DFT results

crystal, space group, system, functional, calculated band gap [eV], experiment
BiAlO₃, "P6₃/mmc, no. 194", using the LuAlO₃ cell parameters, HSE06@PBE, 2.32, -
orthorhombic RuB₂, -, uniaxial [001] strain of +2%, DFT (PBEsol), 0.00, "unstrained RuB2 (Pmmn): band gap 0 eV (a metal, no gap)"
Ga₈PAs₆Sb, "Pmm2, no. 25", -, HSE06@PBE, 1.10, -
CaZrRh₂In₁₀, "Pmmm, no. 47", uniaxial [001] strain of -3.6%, WC, 0.00, -
ordered Ga₀.₂Al₀.₈As, "Imm2, no. 44", -, DFT (PBEsol), 1.33, -
AlTaO₄, "P-4m2, no. 115", under 3 GPa pressure, DFT (PBE), 3.04, -
TiSnS4, I-4m2, at 1.5 GPa, DFT (PBE), 0.47, -
ordered Mg₀.₅Cd₀.₅C₆, "P6/mmm, no. 191", under 20 GPa pressure, revTPSS, 0.00, -